DFT results

At the DFT-PBE level, a (0 0 1)-oriented tetragonal Ir1 Na4 O4 surface (I4/m, No. 87) (9.5 Å film) shows a vacuum work function of 3.35 eV.

According to vdW-DF-cx, a neutral Te vacancy defect in trigonal Se3 Ta1 Te1 W1 (P3m1, No. 156) (24-atom cell) has a DOS near E<sub>F</sub> (about ±0.4 eV) of 0.358 states/eV per atom.

According to DFT-PBE, a (1 0 0)-oriented tetragonal Al1 Ga4 P5 surface (I-4, No. 82) (17.4 Å film) has an IP of 4.64 eV.

According to DFT-PBEsol, a (11-20)-oriented γ-MoC surface (5.8 Å film) has a vacuum work function of 4.33 eV. In experiments on MoC (phase not stated), the work function is 3.8 eV.

At the SevenNet-l3i5 (machine-learned potential) level, a (1 0 1)-oriented tetragonal InTe surface (5.5 Å film) shows a surface energy per unit area of 0.11 J/m2.

At the r²SCAN+D3(BJ) level, Sc substituting for Zr (site 1 of 2) in Hf3Zr2S5Te5 (P3m1) (25% Sc) shows a DOS near E<sub>F</sub> (about ±0.4 eV) of 0.193 states/eV per atom.

At the DFT-PBEsol level, a neutral Ge vacancy (6-fold site) in TiReGe (P31m) (27-atom cell, from the pure elements) (remark: doubtful: it includes the strain energy of another functional's geometry) shows a formation energy E<sub>f</sub> of 3.25 eV.

At the SevenNet-0 (machine-learned potential) level, TiSiO4 (I-4) shows a ΔE<sub>mix</sub> vs. I-42d SiO<sub>2</sub> and I-42d TiO<sub>2</sub> of -16.40 meV per atom.

According to MACE-MPA-0+D3(BJ) (machine-learned potential), orthorhombic Ba1 O6 Sr1 Zr2 (Cmcm, No. 63) has a Debye temperature from elastic constants of 504.2 K.

At the optB86b-vdW level, a nanosheet of trigonal Ca1 H2 O2 (P-3m1, No. 164) (3 layers) shows an electron affinity of 1.54 eV.

At the vdW-DF2 level, trigonal Ga1 In1 N2 (P3m1, No. 156) shows a calculated E<sub>g</sub> of 0.43 eV. Experimentally, In0.5Ga0.5N (alloy, wurtzite, P63mc) has a band gap of 1.75 eV (film, 295 K, optical absorption).

According to DFT-PBE, La2MgZn (P4/mmm) has a cell volume per atom of 28.8 Å³ per atom.

According to SevenNet-l3i5 (machine-learned potential), hexagonal Ba4 O9 Ta2 (P6<sub>3</sub>/m, No. 176) has a heat of formation of -2.96 eV per atom.

According to PET-OMAD-S (machine-learned potential), orthorhombic Al1 As2 Ga2 P1 (Imm2, No. 44) has a G<sub>H</sub> of 38.38 GPa and a modulus of elasticity (Hill average) of 97.32 GPa.

At the revTPSS level, rhombohedral Al2 As1 P1 (R3m, No. 160) (remark: doubtful: it includes the strain energy of another functional's geometry) shows a heat of formation of -0.51 eV per atom.

At the vdW-DF-cx level, rhombohedral Bi2 Te3 (R-3m, No. 166) shows a calculated min. direct gap of 0.217 eV. Experiment gives Bi2 Te3 (R-3m) a smallest direct gap of 0.18 eV.

According to DFT-PBEsol, PtPd2NiSi2Ge2 (Pm) has a calculated E<sub>g</sub> of 0.00 eV.

According to DFT-PBEsol, a Bi-on-Pd substitution in tetragonal Cl4 K2 Pd1 (P4/mmm, No. 123) (1 in 4) has a substitution energy of -0.27 eV.

According to DFT-PBEsol, Sn2Si4C3Ge3 (P3m1) has a DOS near E<sub>F</sub> (about ±0.4 eV) of 0.119 states/eV per atom.

According to DFT (LDA), a Ni-on-Pt substitution in α-Pt<sub>2</sub>Si (1 in 16) (remark: doubtful: it includes the strain energy of another functional's geometry) has a substitution energy of 0.53 eV.

At the DFT-PBEsol level, a neutral Se-on-S antisite (site 2 of 3) in BeZn3S3Se (P3m1) (32-atom cell) shows an average outward displacement of the defect's nearest neighbors of 0.079 Å and a greatest distance moved by any host atom of 0.108 Å.

According to DFT (LDA), a (100) film of Nb2C (about 11 Å thick, with W for the outermost Nb) has a vacuum work function of 4.42 eV.

According to DFT-PBEsol, a (11-20)-oriented hexagonal Cu1 Ni1 surface (P-6m2, No. 187) (7.4 Å film) has a vacuum work function of 4.58 eV.

According to PW91, a (11-20)-oriented trigonal Cd1 S1 Se1 Zn1 surface (P3m1, No. 156) (4.1 Å film) has an electron affinity of 3.51 eV.